Simulation summary

compound & space group & case & theory & result & measured \\
\hline
NO$_2$SrTa & Ima2, No. 46 & -4.5% (001) biaxial strain, out-of-plane dimension fixed & HSE06 hybrid DFT & calculated E$_g$^dir 2.009 eV; energy difference ΔE with respect to the unstrained lattice 96.73 meV/atom; average of the two in-plane principal stresses (tension taken as positive) -28.88 GPa & unstrained NO2SrTa (perovskite, I4/mcm): optical gap 2.1 eV (powder, 298 K, diffuse reflectance onset) \\
CaLaPTe & R3m, No. 160 & - & GGA-PBEsol & calculated E$_g$^dir 1.259 eV & - \\
chalcopyrite zinc tin phosphide & I-42d, No. 122 & - & B3LYP & calculated E$_g$^dir 1.943 eV; 50th-percentile optical transition energy 5.077 eV & band gap 1.45 eV (chalcopyrite) \\
Cd$_3$MgS$_6$Zn$_2$ & P3m1, No. 156 & - & DSH & calculated E$_g$^dir 3.044 eV & - \\
Hg$_3$S$_6$Se$_2$Zn$_5$ & P3m1, No. 156 & +1.6% biaxial strain parallel to (0001) & r2SCAN meta-GGA & calculated E$_g$^dir 0.298 eV & - \\
brownmillerite dicalcium aluminate & - & 4 GPa & PBEsol0 & calculated E$_g$^dir 6.059 eV & - \\
tin monosulfide & P2$_1$/m, No. 11 & +3% biaxial strain parallel to (010) & MN15-L & calculated E$_g$^dir 1.329 eV & unstrained SnS (alpha-SnS, orthorhombic Pnma): smallest direct gap 1.39 eV (single crystal, 27 K, spectroscopic ellipsometry) \\
Bi$_2$CaHfO$_6$ & R3, No. 146 & - & HSE06 hybrid DFT & calculated E$_g$^dir 4.473 eV & - \\
AsBi$_3$Te$_6$ & R3m, No. 160 & - & HSE06 hybrid DFT & calculated E$_g$^dir 0.597 eV & - \\
AlFe$_2$GaRh$_2$Ti$_2$ & P-4m2, No. 115 & strained +2.25% in shear between [100] and [001] & HSE06 hybrid DFT & calculated E$_g$^dir 1.018 eV; energy difference ΔE with respect to the unstrained lattice 3.167 meV/atom; shear stress 3.487 GPa & - \\
Cd$_2$Hg$_3$S$_2$Se$_3$ & Cm, No. 8 & -2.4% biaxial strain parallel to (100) & HSE06 hybrid DFT & calculated E$_g$^dir 0.604 eV & - \\
Na2InGaTe4 & I-42m & - & HSE06 hybrid DFT & calculated E$_g$^dir 1.358 eV; hole effective mass m$_h$* harmonically averaged over directions 0.914 m_e & - \\
BGaP$_2$ & P3m1, No. 156 & +0.8% biaxial strain parallel to (11-20) & evGW0@r2SCAN & calculated E$_g$^dir 1.411 eV & - \\
Mg$_4$STe$_3$ & R3m, No. 160 & - & WC & calculated E$_g$^dir 1.724 eV & - \\
CuPN2 & I-42d & - & HSE06 hybrid DFT & calculated E$_g$^dir 3.759 eV; 50th-percentile optical transition energy 10.14 eV & - \\
sodium hydrosulfide & P2$_1$/m, No. 11 & lattice fixed to that of NaHSe & BEEF-vdW & calculated E$_g$^dir 2.985 eV & - \\
C$_3$H$_6$N$_8$ & P-1, No. 2 & 1 GPa & HSE06+D3(BJ) & calculated E$_g$^dir 5.282 eV & - \\
boron monoselenide & R3m, No. 160 & - & DFT-LDA & calculated E$_g$^dir 2.911 eV & - \\
carbon disulfide & R-3c, No. 167 & - & r2SCAN+rVV10 & calculated E$_g$^dir 3.556 eV & - \\
Mg$_3$S$_6$Te$_2$Zn$_5$ & P3m1, No. 156 & - & HSE06 hybrid DFT & calculated E$_g$^dir 1.389 eV; hole effective mass m$_h$* harmonically averaged over directions 0.330 m_e & - \\
LiCoC4O4 & No. 215 & - & HSE06 hybrid DFT & calculated E$_g$^dir 5.424 eV & - \\
magnesium boron nitride & P4/mmm, No. 123 & +1.5% biaxial strain parallel to (100) & HSE06 hybrid DFT & calculated E$_g$^dir 1.530 eV; energy difference ΔE with respect to the unstrained lattice 4.709 meV/atom; average of the two in-plane principal stresses (tension taken as positive) 4.852 GPa & - \\
LiAgGa2Sn2Se8 & Imm2 & - & HSE06 hybrid DFT & calculated E$_g$^dir 1.082 eV & - \\
CsBrF2 & P63/mmc & on the lattice of CsIF2 & GGA-PBEsol & calculated E$_g$^dir 3.012 eV & - \\
Al$_3$GaMg$_2$O$_8$ & R3m, No. 160 & - & DD-RSH-CAM & calculated E$_g$^dir 7.504 eV & - \\
ferroelectric LiTaO3 & R3c & +3.38% shear strain between [0001] and [11-20] & HSE06 hybrid DFT & calculated E$_g$^dir 5.328 eV; energy difference ΔE with respect to the unstrained lattice 3.739 meV/atom; shear stress 3.363 GPa & unstrained LiTaO3 (R3c): smallest direct gap 4.9 eV (298 K) \\
BiGeScTe$_4$ & - & 2D sheet, under an in-plane biaxial strain of +0.75% & HSE06 hybrid DFT & calculated E$_g$^dir 1.250 eV; hole effective mass m$_h$* harmonically averaged over directions 0.443 m_e; energy difference ΔE with respect to the unstrained lattice 0.787 meV/atom; average in-plane stress (tensile positive) 0.843 N/m & - \\
NbSbO5 & P4/nmm & - & DSH & calculated E$_g$^dir 5.322 eV & - \\
C$_2$HgN$_2$O$_2$ & C2/m, No. 12 & - & rev-vdW-DF2 & calculated E$_g$^dir 2.588 eV & - \\
Ga8As7Sb & I-42m & - & HSE06 hybrid DFT & calculated E$_g$^dir 1.151 eV & - \\
orthorhombic antimony trisulfide & - & - & DFT-LDA & calculated E$_g$^dir 1.280 eV & smallest direct gap 1.72 eV (single crystal, direct, optical absorption) \\
SrZnTi2N4 & P4mm & - & HSE12s & calculated E$_g$^dir 1.478 eV & - \\